Crystal, Space group, System, Theory, Remark, Result, observed
Ag2Mg3Zn, P63/mmc, -, PBEsol, -, calculated VBM–CBM gap 0.00 eV, -
TiAgZn₃P₄, P4̄3m, "S replacing P (S_{P}), on 1 of 16 sublattice sites", r2SCAN, -, substitutional energy -1.84 eV, -
P, -, "Zn substituting for P in a sheet, 1 in 32", HSE06, -, calculated widest band gap in the vicinity of the Fermi level 1.708 eV; total magnetic moment per cell 1 μB; highest spin moment of any atom 0.097 μB, -
HfPdBi(110) surface, I4mm, thickness t = 7.2 Å, rev-vdW-DF2, -, work function Φ 4.10 eV, -
CoNiSi₄, P4/mmm, "Ru replacing Co (Ru_{Co}), on 1 of 4 sublattice sites", AM05, doubtful: it includes the strain energy of another functional's geometry, substitutional energy 1.02 eV, -
Pb₂Si₃Ge₅, Imm2, -, PET-OMAD-S (machine-learned potential), -, bulk modulus B 57 GPa, -
TiCu₂Al(110) surface, P4mm, thickness t = 8.3 Å, PBE, -, work function Φ 4.27 eV, -
MnPtSb(110) surface, F4̄3m, thickness t = 4.4 Å, PBE, -, electronic density of states near the Fermi level (within about 0.2 eV) 0.735 states/eV per atom; degree of spin polarisation around EF 45.42 %; highest spin moment of any atom 3.905 μB, -
ZnF2, Pbcn, "Cu substituting for Zn, 25% Cu", rev-vdW-DF2+U, -, total magnetic moment per cell 1 μB; highest spin moment of any atom 0.862 μB, -
baddeleyite-type TiO2, P21/c, "(010) surface, 4.9 Å film", PBEsol, -, mean distance to the closest neighbouring atom 1.807 Å; film thickness t from the outermost nuclear positions 4.383 Å; minimum atomic pair distance r_min 1.779 Å, -
TiSn₄S₁₀, -, sheet, PBEsol, -, electron affinity 5.83 eV, -
BiSb5Se3Te6, P1, "Si substituting for Sb (site 5 of 5), 1 in 10", rVV10, -, substitutional energy 1.02 eV, -
MgHg2S3, P3m1, -, LAK, -, calculated minimum direct energy gap 0.835 eV, -
HfZrN₂(110) surface, P4/mmm, thickness t = 9.1 Å, PBEsol, -, work function Φ 2.23 eV, -
Cd2Zn5O7, R3m, -, PBE, -, GH 30.88 GPa; Hill Young's modulus EH 84.95 GPa; c11 162.0 GPa; c12 85.20 GPa; c13 81.30 GPa, -
hexagonal BaTiO₃, P6₃/mmc, -, LDA, doubtful: it includes the strain energy of another functional's geometry, ΔHf -3.50 eV/atom, "BaTiO3 (P4mm): formation enthalpy = -1660 kJ/mol (298 K, Barin's thermochemical tables)"
wurtzite SiC, -, -, PET-OMat-S (machine-learned potential), -, bulk modulus B 209 GPa, "SiC (zinc-blende (B3, 3C), F-43m): bulk modulus = 221 GPa (powder, 300 K, in situ synchrotron XRD)"
Mg₃Au(0001) surface, P6₃/mmc, thickness t = 17.2 Å, LDA, doubtful: it includes the strain energy of another functional's geometry, E_surf 1.11 J m⁻², -
YCo₂Au₂As₂, Pm, -, PET-OMat-S (machine-learned potential), -, bulk modulus B 99 GPa, -
CsMoFeP2, I-4m2, "(100) surface, 5.9 Å film", PBE, -, mean distance to the closest neighbouring atom 2.553 Å; film thickness t from the outermost nuclear positions 4.524 Å; minimum atomic pair distance r_min 2.226 Å, -
Ga₂AlN₃(010) surface, Immm, thickness t = 8.3 Å, LDA, doubtful: it includes the strain energy of another functional's geometry, E_surf 1.40 J m⁻², -
Sc3Au3Ga8, C2/m, "neutral Sc vacancy (18-fold site), 28-atom cell, from the pure elements", PBE, -, defect formation enthalpy ΔHf 1.72 eV, -
AuGa, -, "(001) film, about 9 Å thick, with lanthanum in place of the outermost gallium", PBEsol, -, work function Φ 3.66 eV, -
GeSiO₄, Cmmm, -, r2SCAN, -, unit-cell parameter a 6.048 Å; cell length b 6.113 Å; length of lattice vector c 2.776 Å; density ρ 5.331 g/cm3; mean distance to the closest neighbouring atom 1.804 Å; minimum atomic pair distance r_min 1.794 Å, -
chalcopyrite AgGaS2, I-42d, -, PET-MAD-S 1.6+D3(BJ) (machine-learned potential), -, ΔHf -0.69 eV/atom, "formation enthalpy = -302.8 kJ/mol (298 K, EMF)"
Pt₃S₂Se₄(010) surface, Cm, thickness t = 5.6 Å, PBE, doubtful: it includes the strain energy of another functional's geometry, E_surf 0.87 J m⁻², -
ThGe₂(110) surface, I4₁/amd, thickness t = 4.3 Å, PBEsol, -, work function Φ 3.73 eV, -
Na₂CO₃, C2/m, "B replacing C (B_{C}), x_B = 25%", r2SCAN, -, calculated widest band gap in the vicinity of the Fermi level 4.382 eV; calculated occupied-unoccupied gap 0.165 eV, -
Ba2SrHfTi2O9, P3m1, "neutral Sr interstitial, 30-atom cell", PBE, -, largest atomic shift in the host crystal 1.161 Å, -
Cu₆As₂P₃Br₃, R3, "Si replacing As (Si_{As}) (site 1 of 2), on 1 of 4 sublattice sites", PBE, -, unit-cell parameter a 11.71 Å; length of lattice vector c 7.793 Å; mean distance between the dopant and its 4 nearest neighbours 2.380 Å; relative change in mean atomic volume 0.723 %, -
HfTiSi2O8, Cmmm, "neutral O interstitial, 24-atom cell", PBE0, -, calculated widest band gap in the vicinity of the Fermi level 4.221 eV; calculated occupied-unoccupied gap 4.221 eV, -
willemite-II Si₃N₄, I4̄3d, "C replacing N (C_{N}), on 1 of 16 sublattice sites", AM05, -, total magnetic moment per cell 1 μB; highest spin moment of any atom 0.334 μB, -